How well do first-principles methods describe Sr2SnO4 (Cmce)?

Band gap. Calculations give 2.84 eV with PBEsol+D3(BJ), 3.72 eV with r2SCAN+rVV10, 3.02 eV with TM, 5.24 eV with GW (G0W0 from r2SCAN), 4.60 eV with r2SCANh, 2.93 eV with SG4, 2.93 eV with DFT-PBEsol, 4.61 eV with DFT-HSE06, 2.90 eV with DFT (LDA), 5.99 eV with DD-r2SCANH with spin-orbit coupling, 3.67 eV with DFT-r2SCAN, 3.74 eV with r2SCAN+D3(BJ)-ATM, 5.66 eV with HISS and 5.32 eV with PBE0. In the lab it is 4.6 eV (optical gap, roughly, at an unstated temperature, by optical absorption).